Simulation summary

tetragonal FeTe was studied in rev-vdW-DF2, where its volume equals 21.1 Å³ per atom. Experiment gives FeTe (P63/mmc) a volume of 17.67 Å³/atom (diffraction).
Within SevenNet-l3i5 (machine-learned potential), monoclinic ordered AlAs<sub>0.5</sub>Sb<sub>0.5</sub> in No. 8 is found to have a volume of 27.1 Å³ per atom.